Simulation summary

With DFT (r2SCAN), we obtain for Zn2P2O7 [P21/c] a mean first-shell distance at the Zn site of 2.076 angstrom.
With DFT (PBEsol), we obtain for Tl₂CdPbS₄ [I4̄2m] a hole effective mass (harmonic mean over directions) of 0.564 m0.
Calculations on FeSeO4 [Cmcm] with DFT (r2SCAN) (remark: not the ground state) yield a density of states within about 0.4 eV of the Fermi energy of 0.152 states/eV per atom, a degree of spin polarisation around E_F of 76.15 % and a largest atomic spin magnetic moment of 3.643 μB.
Calculations on Mg₂AgAlTe₄ [I4̄2m] (-1.5% isotropic strain within the (100) plane) with evGW@r²SCAN yield a calculated band gap of 3.31 eV.
Calculations on MeCN [P2₁/c] (at 3 GPa) with rVV10 yield a hole effective mass (harmonic mean over directions) of 3.022 m0.
With GLLB-SC, we obtain for Na₂SrSe₂ [P3̄m1] a hole effective mass (harmonic mean over directions) of 0.905 m0.
Calculations on Y₄AsN₂Se [P2/m] with r²SCAN+SOC yield an atomic volume of 19.0 Å³ per atom.
Calculations on carbon dioxide-III (at 2 GPa) with HSE06+D3 yield an atomic volume of 12.9 Å³ per atom. Experimentally, CO2 (Pa-3) at ambient pressure has a volume of 14.82 Å³/atom (150 K, diffraction).